DFT results

r2SCAN+rVV10 gives HfZrNiCo (F-43m) a calculated bandgap energy of 0.0 eV.

r2SCAN0 predicts that MgSr3Ba4Si4 (Pm) has a calculated bandgap energy of 1.3 eV.

HSE06+D3 predicts that PtZrS4 (P2/m) (-1% uniaxial strain along [001]) has a calculated bandgap energy of 1.4 eV.

r2SCAN gives Al3Cu3Ni3NbTi2 (Imm2) (at 10 GPa) a calculated bandgap energy of 0.0 eV.

PBE0 gives zircon-type VBiO4 (-2.4% biaxial strain in the (001) plane) a calculated bandgap energy of 4.2 eV.

HSE06 gives BiScO4 (Cmmm) (at 6 GPa) a calculated bandgap energy of 2.1 eV.

r2SCAN gives CdZnLa4As8 (I-42m) (+1.5% uniaxial strain along [100]) a calculated bandgap energy of 0.0 eV.

TPSS gives BeCuGaSe3 (Cc) a calculated bandgap energy of 1.1 eV.

HSE06 gives Pb3GeO8 (P2) (-3% biaxial strain in the (001) plane) a calculated bandgap energy of 0.7 eV.

r2SCAN gives AlBi2Se4 (R-3m) (on the lattice of InBi2Se4) a calculated bandgap energy of 0.0 eV.

HSE06 gives Al4SiC4 (P63mc) a calculated bandgap energy of 2.0 eV. Measurements on it find a band gap of 2.4 eV (hexagonal, single crystal, UV-Vis-NIR transmittance).

HSE06 gives NiMn7N2 (P4/mmm) (on the lattice of Mn7PdN2) (remark: doubtful) a calculated bandgap energy of 0.0 eV.